First-principles data

RaCdOSe (P63mc) | r2SCAN+rVV10 | V/N: 26.3 Å³ per atom
La$_2$IrPt (Amm2) | DFT-r2SCAN | V/N: 24.6 Å³ per atom
Rb$_2$SiS$_4$ (C2/m) | r2SCAN+rVV10 | V/N: 28.0 Å³ per atom
C18H17BrN2O2 (P21) | r2SCAN+rVV10 | V/N: 9.3 Å³ per atom
KAgH$_2$ (I$\bar{4}$2d) | DFT-r2SCAN | V/N: 15.9 Å³ per atom
ZrNb$_3$ (Immm) | DFT-r2SCAN | V/N: 19.1 Å³ per atom
NbVMo$_2$ (P4/mmm) | DFT-r2SCAN | V/N: 15.5 Å³ per atom
MnRuRh$_6$ (P4/mmm) | DFT-r2SCAN | V/N: 13.7 Å³ per atom
Zr$_2$PdPtSn$_2$ (Pm) | DFT-r2SCAN | V/N: 21.5 Å³ per atom
Ti$_6$ZnAl (P4/mmm) | DFT-r2SCAN | V/N: 16.4 Å³ per atom
Sc$_3$TiAl$_4$ (P4/mmm) | DFT-r2SCAN | V/N: 18.4 Å³ per atom
C$_{30}$H$_{28}$S$_2$ (P$\bar{1}$) | r2SCAN+rVV10 | V/N: 9.5 Å³ per atom; vs expt.: volume 9.23 Å³/atom (123 K, diffraction)
LiGdYbS3 (C2/m) | DFT-r2SCAN | V/N: 20.9 Å³ per atom
Rb$_2$Cd$_2$O$_3$ (P2$_1$/c) | DFT-r2SCAN | V/N: 19.4 Å³ per atom
TiVGe (I4/mmm) | DFT-r2SCAN | V/N: 15.1 Å³ per atom
CaGaI3 (C2/m) | r2SCAN+rVV10 | V/N: 39.3 Å³ per atom